- YMn2Fe2Al8 (space group Fmmm, orthorhombic): r2SCAN meta-GGA mean atomic volume 15 Å³ per atom
- SnWO3 (space group P21/c, monoclinic): r2SCAN+rVV10 mean atomic volume 14 Å³ per atom
- AgNbO2(O2) (space group Pba2): r2SCAN meta-GGA mean atomic volume 13 Å³ per atom
- FeVO4-II: r2SCAN+U mean atomic volume 12 Å³ per atom; vs experiment: volume 11.86 Å³/atom (diffraction)
- Be3As2 (space group I-42d, tetragonal): r2SCAN+rVV10 mean atomic volume 15 Å³ per atom
- Nb12CrGa5C6 (space group P-62m, hexagonal): r2SCAN meta-GGA mean atomic volume 15 Å³ per atom
- AgAt (space group Fm-3m, cubic): r2SCAN+rVV10 mean atomic volume 30 Å³ per atom
- pyrite-type ZnSe2: r2SCAN meta-GGA mean atomic volume 21 Å³ per atom
- ZrO(C2O4) (space group C2/c, monoclinic): r2SCAN+rVV10 mean atomic volume 12 Å³ per atom
- Y5Si2 (space group C2/m, monoclinic): r2SCAN meta-GGA mean atomic volume 27 Å³ per atom
- Y2NiSnSe6 (space group P21/m, monoclinic): r2SCAN+rVV10 mean atomic volume 23 Å³ per atom
- NbNi2As3 (space group P-3m1, trigonal): r2SCAN+rVV10 mean atomic volume 15 Å³ per atom